Simulation summary

| crystal | space group | case | functional | result | measured |
|---|---|---|---|---|---|
| RbKNaSb | F-43m | element: Na | PBEsol, harmonic | lowest zone-centre optic phonon wavenumber calculated with PBEsol (negative when imaginary) 65 cm-1; PBEsol maximum zone-center phonon frequency without the nonanalytic term 128 cm-1; minimum phonon wavenumber over wave vectors that double the unit cell (DFT-PBEsol, negative when imaginary) 32 cm-1; PBEsol minimum phonon frequency ω_min (negative if imaginary, otherwise set to 0) 0 cm-1; upper edge of the PBEsol phonon spectrum 150 cm-1; PBEsol mean phonon frequency ⟨ω⟩ 88 cm-1 | - |
| Ba2Cd(BO3)2 | R-3m | - | PBEsol, harmonic | lowest zone-centre optic phonon wavenumber calculated with PBEsol (negative when imaginary) 59 cm-1; PBEsol maximum zone-center phonon frequency without the nonanalytic term 1202 cm-1; minimum phonon wavenumber over wave vectors that double the unit cell (DFT-PBEsol, negative when imaginary) 38 cm-1; PBEsol minimum phonon frequency ω_min (negative if imaginary, otherwise set to 0) 0 cm-1; upper edge of the PBEsol phonon spectrum 1309 cm-1; PBEsol mean phonon frequency ⟨ω⟩ 419 cm-1 | - |
| Ba₂SrTeO₆ | R3̄ | - | PBEsol, harmonic | lowest zone-centre optic phonon wavenumber calculated with PBEsol (negative when imaginary) 38 cm-1; PBEsol maximum zone-center phonon frequency without the nonanalytic term 704 cm-1; minimum phonon wavenumber over wave vectors that double the unit cell (DFT-PBEsol, negative when imaginary) 45 cm-1; PBEsol minimum phonon frequency ω_min (negative if imaginary, otherwise set to 0) 0 cm-1; upper edge of the PBEsol phonon spectrum 705 cm-1; PBEsol mean phonon frequency ⟨ω⟩ 287 cm-1 | - |
| BaAg₂S₂ | P3̄m1 | element: Ba | PBEsol, harmonic | lowest zone-centre optic phonon wavenumber calculated with PBEsol (negative when imaginary) 54 cm-1; PBEsol maximum zone-center phonon frequency without the nonanalytic term 258 cm-1; minimum phonon wavenumber over wave vectors that double the unit cell (DFT-PBEsol, negative when imaginary) 20 cm-1; PBEsol minimum phonon frequency ω_min (negative if imaginary, otherwise set to 0) 0 cm-1; upper edge of the PBEsol phonon spectrum 267 cm-1; PBEsol mean phonon frequency ⟨ω⟩ 130 cm-1 | - |
| Pb₂Th₅O₁₂ | C2/m | - | PBEsol, harmonic | lowest zone-centre optic phonon wavenumber calculated with PBEsol (negative when imaginary) 48 cm-1; PBEsol maximum zone-center phonon frequency without the nonanalytic term 590 cm-1; minimum phonon wavenumber over wave vectors that double the unit cell (DFT-PBEsol, negative when imaginary) 21 cm-1; PBEsol minimum phonon frequency ω_min (negative if imaginary, otherwise set to 0) 0 cm-1; upper edge of the PBEsol phonon spectrum 591 cm-1; PBEsol mean phonon frequency ⟨ω⟩ 281 cm-1 | - |
| NaLiLu₂O₄ | R3m | element: Lu | PBEsol, harmonic | lowest zone-centre optic phonon wavenumber calculated with PBEsol (negative when imaginary) 37 cm-1; PBEsol maximum zone-center phonon frequency without the nonanalytic term 694 cm-1; minimum phonon wavenumber over wave vectors that double the unit cell (DFT-PBEsol, negative when imaginary) 20 cm-1; PBEsol minimum phonon frequency ω_min (negative if imaginary, otherwise set to 0) 0 cm-1; upper edge of the PBEsol phonon spectrum 738 cm-1; PBEsol mean phonon frequency ⟨ω⟩ 296 cm-1 | - |
| Li₃AgO₂ | Ibam | element: Ag | PBEsol, harmonic | lowest zone-centre optic phonon wavenumber calculated with PBEsol (negative when imaginary) -142 cm-1; PBEsol maximum zone-center phonon frequency without the nonanalytic term 581 cm-1; minimum phonon wavenumber over wave vectors that double the unit cell (DFT-PBEsol, negative when imaginary) -139 cm-1; PBEsol minimum phonon frequency ω_min (negative if imaginary, otherwise set to 0) -142 cm-1; upper edge of the PBEsol phonon spectrum 678 cm-1 | - |
| Rb4LiCl5 | P4/m | element: Li | PBEsol, harmonic | lowest zone-centre optic phonon wavenumber calculated with PBEsol (negative when imaginary) 43 cm-1; PBEsol maximum zone-center phonon frequency without the nonanalytic term 255 cm-1; minimum phonon wavenumber over wave vectors that double the unit cell (DFT-PBEsol, negative when imaginary) 24 cm-1; PBEsol minimum phonon frequency ω_min (negative if imaginary, otherwise set to 0) 0 cm-1; upper edge of the PBEsol phonon spectrum 299 cm-1; PBEsol mean phonon frequency ⟨ω⟩ 111 cm-1 | - |
| Tl₂Cu₂HfTe₄ | P4₂/mcm | element: Tl | PBEsol, harmonic | lowest zone-centre optic phonon wavenumber calculated with PBEsol (negative when imaginary) 19 cm-1; PBEsol maximum zone-center phonon frequency without the nonanalytic term 205 cm-1; minimum phonon wavenumber over wave vectors that double the unit cell (DFT-PBEsol, negative when imaginary) 11 cm-1; PBEsol minimum phonon frequency ω_min (negative if imaginary, otherwise set to 0) 0 cm-1; upper edge of the PBEsol phonon spectrum 205 cm-1; PBEsol mean phonon frequency ⟨ω⟩ 94 cm-1 | - |
| NaGaTe₂ | I4/mcm | element: Na | PBEsol, harmonic | lowest zone-centre optic phonon wavenumber calculated with PBEsol (negative when imaginary) 61 cm-1; PBEsol maximum zone-center phonon frequency without the nonanalytic term 225 cm-1; minimum phonon wavenumber over wave vectors that double the unit cell (DFT-PBEsol, negative when imaginary) 30 cm-1; PBEsol minimum phonon frequency ω_min (negative if imaginary, otherwise set to 0) 0 cm-1; upper edge of the PBEsol phonon spectrum 233 cm-1; PBEsol mean phonon frequency ⟨ω⟩ 110 cm-1 | - |
| fluorite thorium(IV) oxide | - | element: Th | PBEsol, harmonic | lowest zone-centre optic phonon wavenumber calculated with PBEsol (negative when imaginary) 280 cm-1; PBEsol maximum zone-center phonon frequency without the nonanalytic term 450 cm-1; minimum phonon wavenumber over wave vectors that double the unit cell (DFT-PBEsol, negative when imaginary) 96 cm-1; PBEsol minimum phonon frequency ω_min (negative if imaginary, otherwise set to 0) 0 cm-1; upper edge of the PBEsol phonon spectrum 586 cm-1; PBEsol mean phonon frequency ⟨ω⟩ 303 cm-1 | highest zone-centre phonon = 465.7 cm⁻¹ (Raman) |
| ScThS₃ | Cmcm | - | PBEsol, harmonic | lowest zone-centre optic phonon wavenumber calculated with PBEsol (negative when imaginary) 76 cm-1; PBEsol maximum zone-center phonon frequency without the nonanalytic term 372 cm-1; minimum phonon wavenumber over wave vectors that double the unit cell (DFT-PBEsol, negative when imaginary) 29 cm-1; PBEsol minimum phonon frequency ω_min (negative if imaginary, otherwise set to 0) 0 cm-1; upper edge of the PBEsol phonon spectrum 374 cm-1; PBEsol mean phonon frequency ⟨ω⟩ 205 cm-1 | - |